Computed values

[HSE06+D3] Ne in No. 225 (remark: doubtful: the pseudopotential, basis or grid may have caused an error): c44 = 3.09 GPa
[rigid-ion Morse (force field)] wadsleyite (Mg2SiO4) in Imma: cell volume per atom = 9.9 Å³/atom; vs experiment: volume = 9.63 Å³/atom (diffraction)